Within mBEEF, monoclinic Hg4Se2STe (Pm) is found to have an atomic volume of 30.1 Å³ per atom. Within rVV10, hexagonal YFI2 (P63/mmc) ((11-20) plane strained biaxially by -3%) is found to have an atomic volume of 27.2 Å³ per atom. cubic CaYIr4 (F-43m) ((001) plane strained biaxially by +1%) was studied in r²SCAN, where its atomic volume equals 18.0 Å³ per atom. Within HSE06, rhombohedral In6BP4As3 (R3m) is found to have an atomic volume of 24.8 Å³ per atom. VCo3Si4 (R3) was studied in GFN1-xTB (tight binding), where its atomic volume equals 11.9 Å³ per atom. monoclinic Nb2Ta (C2/m) (ε_[100] = +1%, uniaxial) was studied in HSE06, where its atomic volume equals 18.0 Å³ per atom. tetragonal Ca2IrNiO6 (I4/m) was studied in HSE06 (remark: doubtful: the run may have ended in a false, metastable or unconverged electronic or spin state), where its atomic volume equals 11.0 Å³ per atom. cubic ScNi5 (F-43m) ((111) plane strained biaxially by +1.6%) was studied in HISS, where its atomic volume equals 12.2 Å³ per atom. As measured, unstrained ScNi5 (P6/mmm) has a volume of 12.34 Å³/atom (diffraction). hexagonal ZnMoN2 (P63/mmc) ((10-10) plane strained biaxially by +1.5%) was studied in LDA, where its atomic volume equals 9.7 Å³ per atom. Within PET-OMAD-S (machine-learned potential), tetragonal SrCaRu2Si2 (P4mm) is found to have an atomic volume of 20.8 Å³ per atom. Within EAM (force field), A15 Ta3Au (Pm-3n) ((001) plane strained biaxially by -0.5%) is found to have an atomic volume of 18.8 Å³ per atom. Measurements on unstrained Ta3Au (Pm-3n) find a volume of 17.78 Å³/atom (diffraction). Within OFR2, orthorhombic NbHfAl (Imma) is found to have an atomic volume of 18.5 Å³ per atom. Within AM05, monoclinic MgCdSn2O6 (Pm) is found to have an atomic volume of 14.3 Å³ per atom. Within PET-OMAD-S (machine-learned potential), trigonal RbKAgRhH6 (P3m1) is found to have an atomic volume of 15.2 Å³ per atom. Within PBEsol, monoclinic AgGaBr4 (C2) is found to have an atomic volume of 32.1 Å³ per atom. SnGeO3 (R-3) was studied in rVV10, where its atomic volume equals 15.3 Å³ per atom. Pb7SSe5Te (R3m) was studied in r²SCAN, where its atomic volume equals 29.8 Å³ per atom. Within r²SCAN, orthorhombic MgTa2S6 (Imm2) is found to have an atomic volume of 21.7 Å³ per atom. Within r²SCAN, In2SnTe5 (P1) is found to have an atomic volume of 40.5 Å³ per atom. Within PET-OMat-S+D3(BJ) (machine-learned potential), rhombohedral Sc2SbAsO6 (R3m) ((10-10) plane strained biaxially by +0.8%) is found to have an atomic volume of 14.8 Å³ per atom. Within PET-OMat-S (machine-learned potential), WC-type molybdenum phosphide ((11-20) plane strained biaxially by -2%) is found to have an atomic volume of 14.2 Å³ per atom. When unstrained MoP (P-6m2) is measured, the volume is 14.35 Å³/atom (diffraction). zinc-blende CdSe (F-43m) (-2% biaxial strain in the (110) plane) was studied in r²SCAN, where its atomic volume equals 28.3 Å³ per atom. Experimentally, unstrained CdSe (P63mc) has a volume of 28.05 Å³/atom (diffraction). Within OFR2, orthorhombic Lu2Rh2Sb (Immm) is found to have an atomic volume of 19.8 Å³ per atom. Within r2SCAN+SOC, tetragonal TaNb7Pt4 (I4mm) is found to have an atomic volume of 17.2 Å³ per atom.